Simulation summary

Formula  Symmetry  System  Theory  Remark  Result  measured
Co₂Fe₃Mn₃Zr₄  R-3m  (0001) slab  r2SCAN  -  surface energy per unit area 2.31 J m-2  -
Tl2WO6  P321  -  r2SCAN+rVV10  -  modulus of elasticity in shear 29 GPa; elastic modulus 80 GPa  -
BeZr₂B₃  R-3  (01-11) slab  r2SCAN  -  surface energy per unit area 3.01 J m-2  -
GaSiAs  Cmc2₁  -  HSE06  -  calculated Eg 1.35 eV  -
ScCsTe₂  I4/mcm  -  r2SCAN+rVV10  -  Wulff-averaged surface energy 0.28 J m-2; area fraction of the dominant facet family in the Wulff shape 38 %; degree of flatness of the equilibrium particle shape 1; elongation of the Wulff polyhedron 1.59; sphericity of the Wulff shape 0.90; E_f of a 5 nm nanoparticle -1.276 eV atom⁻¹  -
Pt₂Ta  Cmcm  -  r2SCAN  -  volumetric mass density 20.07 g/cm³; atomisation energy per atom 7.22 eV atom⁻¹; DOS at the Fermi level 0.438 per eV per atom  -
YPt2B  P6222  slab: large  r2SCAN  +1.96 eV and +2.33 eV on other faces  ΔE_C* (r2SCAN) 1.86 eV  -
Ga₂₈Fe₃ZnN₃₂  P3m1  -  PBEsol  -  modulus of elasticity in shear 90 GPa; elastic modulus 233 GPa  -
rock-salt yttrium monoxide  -  -  r2SCAN  -  volume per atom 13.8 Å3/atom  -
Ti₇C₆  R-3m  -  r2SCAN  the magnetic order is undecided  maximum magnetic moment on an individual atom 0.25 Bohr magnetons; magnetic polarization J 0.09 T; magnitude of the spin polarisation P at the Fermi energy 2 %; energy advantage of parallel spin alignment over the best alternative arrangement 0.0 meV per magnetic atom  -
niobium disulphide  I4/mcm  -  r2SCAN  -  formation energy per atom -1.02 eV atom⁻¹  NbS2 (phase not stated): formation enthalpy = -356 kJ/mol (298.15 K)
MoMgN₂  P6₃/mmc  Hᵢ  the study of a defect (r2SCAN, against HSE06's band edges)  -  defect formation energy E_f (EF at midgap, most favorable chemical potentials) 3.22 eV  -
Cu₂Mg₃  P4₁32  -  r2SCAN  -  volumetric mass density 4.04 g/cm³; signed distance to the hull of all other phases (positive above) 59 meV/atom; atomisation energy per atom 2.63 eV atom⁻¹; DOS at the Fermi level 0.26 per eV per atom  -
Ru₂LaSi  Cmcm  -  r2SCAN+rVV10  -  volumetric mass density 8.13 g/cm³; signed distance to the hull of all other phases (positive above) 23 meV/atom; atomisation energy per atom 6.21 eV atom⁻¹; DOS at the Fermi level 0.56 per eV per atom  -
ZrSe3  P21/m  -  r2SCAN+rVV10  -  volume per atom 24.1 Å3/atom  volume = 23.74 Å³/atom (diffraction)
SrIn2S4  Cccm  -  r2SCAN+rVV10  -  modulus of elasticity in shear 22 GPa; elastic modulus 56 GPa  -